Simulation summary

- Cl1 Li1 O4 (space group Pnma): r²SCANh calculated band gap 8.2 eV
- wurtzite-stannite Cu2CdGeS4, on the r2SCAN structure: an optimally tuned hybrid with spin-orbit coupling calculated band gap 1.9 eV [lab value: band gap 2.05 eV (orthorhombic wurtzite-like, quoted from earlier experiment)]
- Cs1 Li1 O4 S1 (space group Pnma): HSE06+D3 calculated band gap 7.3 eV
- diamond cubic Si (space group Fd-3m): rev-vdW-DF2 calculated band gap 0.6 eV [lab value: band gap 1.11 eV (cubic)]
- Ba2GaSe4 (barium gallium selenide) (space group P21/c), on the r2SCAN+rVV10 structure: mBJ calculated band gap 1.7 eV [lab value: band gap 1.63 eV (UV/vis/NIR diffuse reflectance)]
- tetragonal TlS (space group I4/mcm), on the r2SCAN+rVV10 structure: HSE06 with spin-orbit coupling calculated band gap 1.0 eV [lab value: band gap 0.9 eV]
- Cu2 Mg1 S4 Si1 (space group Pmn21), on the r2SCAN structure: PBEsol with ACBN0's U's calculated band gap 2.7 eV [lab value: band gap 3.2 eV (powder, UV/Vis/NIR diffuse reflectance)]
- Cs1 Ge1 Se4 Sm1 (space group P212121): HSEsol (remark: 4f levels left out) calculated band gap 2.6 eV [lab value: band gap 2.2 eV]